Computed values

According to rigid-ion Morse (force field), Ba3ZrTi2O9 (Amm2) (remark: doubtful) has an atomic volume of 13.5 Å3/atom. At the DFT (PBE) level, AgCuO (Cmme) shows an atomic volume of 15.8 Å3/atom. At the vdW-DF level, H2 O1 Sb4 Sr8 (I4/mmm) shows an atomic volume of 30.4 Å3/atom. In experiments on Mg2Sn (Fm-3m), the volume is 25.80 Å³/atom (diffraction). According to optB88-vdW, cubic Mg2Sn has an atomic volume of 26.3 Å3/atom. According to GFN1-xTB (tight binding), Ge1 Si1 Sn2 (P-4m2) (at 6 gigapascals) has an atomic volume of 25.9 Å3/atom. At the PET-OMat-S (machine-learned potential) level, LiCuBi (F-43m) shows an atomic volume of 21.4 Å3/atom. At the DFT (PBEsol) level, Ga4 In1 Sb5 (I-4) shows an atomic volume of 29.7 Å3/atom. In experiments on BaTiO3 (Amm2), the volume is 12.87 Å³/atom (diffraction). At the rigid-ion Morse (force field) level, orthorhombic perovskite BaTiO3 (remark: doubtful) shows an atomic volume of 12.8 Å3/atom. At the optB88-vdW level, Al1 P1 (P63/mmc) shows an atomic volume of 25.3 Å3/atom. At the DFT (PBEsol) level, C1 Nb4 O3 (Pmmm) shows an atomic volume of 10.9 Å3/atom. At the DFT (PBEsol) level, Ca1 Hf1 O6 Pb1 Sn1 (F-43m) shows an atomic volume of 13.4 Å3/atom. At the MACE-MPA-0 (machine-learned potential) level, CoAgCu3 (Imm2) (-0.5% uniaxial strain along [010]) shows an atomic volume of 13.1 Å3/atom.